mBEEF gives tetragonal Rb₂MoOBr₅ [I4mm, No. 107] an average volume per atom of 33.4 Å³ per atom.
mBEEF predicts that tetragonal Pb₂SnGeP₄ [I-4, No. 82] (remark: doubtful: it relaxed to a cell whose proportions differ from the given one's by over 8%) has a computed minimum vertical band gap of 0.636 eV.
PBEsol gives rhombohedral Sn₅C₃ [R3m, No. 160] (remark: without LO-TO splitting) a highest Γ-point phonon frequency of 1056 cm-1.
PBEsol predicts that tetragonal V₂MoAu [P4/nmm, No. 129] has an average volume per atom of 14.5 Å³ per atom.
TASK gives ScNiGe [P-62m] a near-Fermi-level density of states (DOS, window half-width ≈ 0.2 eV) of 0.545 states/eV per atom.
r2SCAN+D3(BJ) predicts that tetragonal Zn₂SnSiN₄ [I-4, No. 82] (ε_biax = -2% in the (001) plane) has an average volume per atom of 11.4 Å³ per atom.
PBEsol predicts that triclinic Ag₄Sn₂S₂TeSe₃ [P1, No. 1] has an average volume per atom of 26.5 Å³ per atom.
PBEsol gives orthorhombic Cu₂SiS₃ [Imm2, No. 44] ((010)-plane biaxial strain: -2.25%, cell clamped out of plane) a strain energy Es of 12.34 meV atom⁻¹ and an average of the two in-plane principal stresses (tension taken as positive) of -5.411 GPa.
r2SCAN gives monoclinic AgAu₅In [Cm, No. 8] a computed bandgap energy of 0.00 eV.
PBEsol predicts that trigonal CaCu₂P₂ [P-3m1, No. 164] has a softest optical mode frequency at q = 0 (negative if unstable) of 87.69 cm-1.
DSH gives trigonal lithium indium ditelluride [P-3m1, No. 164] a computed minimum vertical band gap of 1.599 eV. In the lab, LiInTe2 (chalcopyrite, I-42d) shows a band gap of 1.46 eV.
B1WC gives α-germanium(II) telluride [R3m, No. 160] an average volume per atom of 26.1 Å³ per atom. Experiment gives GeTe (Fm-3m) a volume of 27.16 Å³/atom (diffraction).
LDA predicts that cubic MgInCu₄ [F-43m, No. 216] has an enthalpy of formation of -0.13 eV per atom.
LDA predicts that monoclinic LuAsS₂ [Cm, No. 8] (remark: doubtful: it includes the strain energy of another functional's geometry) has an enthalpy of formation of -1.31 eV per atom.
r2SCAN+D3(BJ) gives trigonal Mg₂Ga₂S₃Te₂ [P-3m1, No. 164] an average volume per atom of 23.7 Å³ per atom.
PET-OMAD-S (machine-learned potential) gives trigonal MgHg₂S₃ [P3m1, No. 156] an average volume per atom of 24.4 Å³ per atom.
SOGGA predicts that orthorhombic CsYLuF₇ [Amm2, No. 38] (remark: doubtful) has a mh* (harmonic average over directions) of 6.080 m_0.
HSE06 predicts that tetragonal SrCaO₂ [P-4m2, No. 115] has a computed bandgap energy of 3.91 eV.
MS0 predicts that monoclinic InAl₂GaAs₂Sb₂ [Pm, No. 6] (ε_biax = +1.5% in the (010) plane) has a strain energy Es of 4.615 meV atom⁻¹ and an average of the two in-plane principal stresses (tension taken as positive) of 1.749 GPa.
PET-OMat-S+D3(BJ) (machine-learned potential) gives tetragonal Cs₃TlCl₄ [I4/mmm, No. 139] an enthalpy of formation of -1.97 eV per atom.
SOGGA predicts that trigonal Ti₂Hf₃WC₃ [P3m1, No. 156] has a near-Fermi-level density of states (DOS, window half-width ≈ 0.2 eV) of 0.753 states/eV per atom.
rev-vdW-DF2 predicts that tetragonal gallium sesquitelluride [I4₁md, No. 109] (ε_biax = +0.75% in the (001) plane) has a strain energy Es of 0.655 meV atom⁻¹ and an average of the two in-plane principal stresses (tension taken as positive) of 0.423 GPa.
PET-OMat-S (machine-learned potential) gives orthorhombic PbHgTe₂ [Pmn2₁, No. 31] (under 1 GPa pressure) (remark: without LO-TO splitting) a highest Γ-point phonon frequency of 130 cm-1.
r2SCAN predicts that NiB [Pnma] has a near-Fermi-level density of states (DOS, window half-width ≈ 0.2 eV) of 0.377 states/eV per atom, a Hill-averaged shear modulus GH of 123.0 GPa, an E_Hill of 320.8 GPa, an energy per atom referenced to the Cmcm structure of 6.53 meV atom⁻¹, a Poisson's ratio from the Hill-averaged bulk and shear moduli of 0.304 and a polycrystalline longitudinal sound velocity of 7.749 km s⁻¹.
DD-PBE0 predicts that trigonal SnPt₂S₄Se₂ [P3m1, No. 156] has a computed bandgap energy of 0.88 eV.
SevenNet-l3i5 (machine-learned potential) predicts that WTiSi2 [Imm2] (remark: without LO-TO splitting) has a highest Γ-point phonon frequency of 395 cm-1.
PET-OMAD-S (machine-learned potential) predicts that L12 zirconium trialuminide [Pm-3m, No. 221] has a polycrystalline longitudinal sound velocity of 6.391 km s⁻¹, a speed of sound (shear waves, polycrystal) of 3.705 km s⁻¹ and a Debye temperature ΘD from the average sound velocity of 477.3 K. As measured, ZrAl3 (I4/mmm) has a Debye temperature of 575 K (from elastic constants, from measured room-temperature elastic constants).
r2SCAN predicts that tetragonal dimagnesium silicate [I-42d, No. 122] (remark: without LO-TO splitting) has a highest Γ-point phonon frequency of 946 cm-1. Experimentally, Mg2SiO4 (spinel, Fd-3m) has a highest zone-centre phonon of 837 cm⁻¹ (powder, micro-Raman).
PBEsol predicts that rhombohedral InAu₂Sb [R-3m, No. 166] (uniaxially strained by +1.6% along [1-100]) (remark: without LO-TO splitting) has a highest Γ-point phonon frequency of 126 cm-1.
SevenNet-l3i5 (machine-learned potential) predicts that GaAlN2 [Cm] has an average volume per atom of 11.2 Å³ per atom.
r2SCAN predicts that SrCa5P3At3 [Cm] has an a of 7.575 Å, a unit cell dimension b of 13.12 Å, a c of 8.082 Å, a theoretical density of 4.399 g/cm3, a mean distance to the closest neighbouring atom of 3.015 Å and a β angle of the conventional unit cell of 108.2 °.
LDA gives monoclinic AgCuC₂ [C2/m, No. 12] (cell parameters taken from AgCuO₂) a computed bandgap energy of 0.00 eV.